First-principles data

When the (100) surface of NaBaAgSnSe4 (I-4) (3.7 Å film) is calculated with r2SCAN meta-GGA, the calculated band gap E_g is 2.2 eV. When a slab cut parallel to the (100) plane of Zn2Ge3O8 (about 10 Å thick (on the ordered crystal's own axes), with Cd for the outermost Zn) is calculated with HSE06 hybrid DFT, the calculated band gap E_g is 3.4 eV. When a (100) film of Pd4Au4Bi (about 9 Å thick (on the ordered crystal's own axes), with Li for the outermost Au) is calculated with DFT (PBEsol), the calculated band gap E_g is 0.0 eV. We ran DFT (PBEsol) on In2Au4ZrHf3 (Amm2) and found that its calculated band gap E_g is 0.0 eV. We ran HISS on the (110) surface plane of BiNiO4 (I41md) (9.5 Å film) and found that its calculated band gap E_g is 1.9 eV. We ran HSE06 hybrid DFT on the (001) surface plane of NiScMg (Cmcm) (3.8 Å film) and found that its calculated band gap E_g is 0.0 eV. We ran HISS on the (001) surface plane of Ga2Rh4Mg5 (P-1) (7.5 Å film) and found that its calculated band gap E_g is 0.0 eV. We ran HSE06 hybrid DFT on ZrO2 (P42/nmc) and found that its calculated band gap E_g is 5.7 eV. When it is measured, the band gap is 5.8 eV (tetragonal). When AlInSeS (Pnma) is calculated with mTASK, the calculated band gap E_g is 1.7 eV. We ran DFT (PBEsol) on Cd2P3I (C2/c) and found that its calculated band gap E_g is 1.0 eV. In experiments on it, the band gap is 1.74 eV (powder). We ran HSE06 hybrid DFT on SnCdAg2S2Se2 (P1) and found that its calculated band gap E_g is 0.9 eV. When CaSbO4 (P-1) is calculated with HSE06 hybrid DFT, the calculated band gap E_g is 4.5 eV. We ran TASK on the (0001) surface plane of Al4NiRh2 (R-3m) (20.0 Å film) and found that its calculated band gap E_g is 0.0 eV. When Ge3As2P (C2/m) is calculated with rVV10, the calculated band gap E_g is 0.2 eV. We ran r2SCAN meta-GGA on the (010) surface plane of HgCu2GeSTe3 (Cm) (12.7 Å film) and found that its calculated band gap E_g is 0.4 eV. When the (001) surface plane of NaSO4 (P-1) (5.8 Å film) is calculated with DFT (PBEsol), the calculated band gap E_g is 3.9 eV. When a sheet of SiTe (Cmc21) (2 layers) is calculated with HISS+SOC, the calculated band gap E_g is 1.4 eV. When bulk SiTe (amorphous) is measured, the optical gap is 1.24 eV (mobility edge to mobility edge transition, pump-probe reflectivity). When PdNi2Si2 (P4/mbm) is calculated with HSE06 hybrid DFT, the calculated band gap E_g is 0.0 eV. We ran HSE06 hybrid DFT on the (10-10) surface of Ti2ZnN (P63/mmc) (7.8 Å film) and found that its calculated band gap E_g is 0.0 eV. When the (100) surface plane of Rh2O3(II)-type Fe2O3 (Pbcn) (10.3 Å film) is calculated with r2SCAN meta-GGA, the calculated band gap E_g is 0.0 eV. Measurements on bulk Fe2O3 (α, R-3c) find a band gap of 2.2 eV (pure). When the (11-20) surface of Co2Ni7 (P-31m) (6.4 Å film) is calculated with HSE12, the calculated band gap E_g is 0.0 eV. We ran HSE06 hybrid DFT on Fe2Ti4As3 (Amm2) and found that its calculated band gap E_g is 0.0 eV. We ran DFT (PBEsol) on the (110) surface plane of In5NiRh4 (P4/mmm) (6.6 Å film) and found that its calculated band gap E_g is 0.0 eV. When the (001) surface of Na4SnSe4 (P-421c) (10.9 Å film) is calculated with HSE06 hybrid DFT, the calculated band gap E_g is 2.6 eV. Experiment gives bulk Na4SnSe4 (tetragonal) a band gap of 2.17 eV (single crystal). When VRb2F2Cl4 (C2/m) is calculated with LDA+U, the calculated band gap E_g is 1.5 eV. When the (100) surface plane of InCu5 (Cmmm) (3.8 Å film) is calculated with r²SCAN+SOC, the calculated band gap E_g is 0.0 eV. When the (10-11) surface plane of Sn4Pt2Ir (R-3m) (10.9 Å film) is calculated with HSE06 hybrid DFT, the calculated band gap E_g is 0.0 eV. We ran DFT (PBEsol) on BaGe3TeSe3 (Cm) and found that its calculated band gap E_g is 0.3 eV. We ran PBEsol+DMFT on RuBa3Sb2O6 (P-3m1) and found that its calculated band gap E_g is 0.0 eV. We ran DFT (PBEsol) on the (100) surface of Ba2NiB2O6 (C2/m) (12.3 Å film) and found that its calculated band gap E_g is 0.4 eV. We ran HSE06 hybrid DFT on Ga4PBiSb2 (P-42m) (remark: doubtful) and found that its calculated band gap E_g is 0.3 eV. When WCo2Ge2 (Fmmm) is calculated with HSE06 hybrid DFT, the calculated band gap E_g is 0.0 eV.